{"formula": "Mn3ZnS2Te2", "sg": "Pm", "case": "+2.4% shear strain between [001] and [010]", "xc": "revPBE0", "largest spin moment on one atom [μB]": 4.512}
{"formula": "kesterite Cu2MnGeS4", "expt.": "Cu2MnGeS4 (Pmn21): ordered moment = 4.3 μB (for Mn, neutron diffraction)", "xc": "r2SCAN+rVV10", "largest spin moment on one atom [μB]": 4.238}
{"formula": "ZnLa2VO6", "sg": "R-3", "xc": "M06-SX", "largest spin moment on one atom [μB]": 0.979}
{"formula": "NaTbO2", "sg": "I41/amd", "case": "+1% biaxial strain in the (001) plane, other dimensions held", "xc": "HSE", "largest spin moment on one atom [μB]": 5.883}
{"formula": "NiO2F2", "sg": "P-1", "case": "on the lattice of PdO2F2", "xc": "LDA+U", "largest spin moment on one atom [μB]": 1.432}
{"formula": "La2CrMoO8", "sg": "C2", "case": "+3% uniaxial strain along [001]", "xc": "AM05", "largest spin moment on one atom [μB]": 1.640}
{"formula": "La2Mn2O3Te2", "sg": "Immm", "xc": "LAK", "largest spin moment on one atom [μB]": 4.345}
{"formula": "MgV2F6", "sg": "C2/m", "xc": "r²SCAN", "remark": "not the ground state", "largest spin moment on one atom [μB]": 2.423}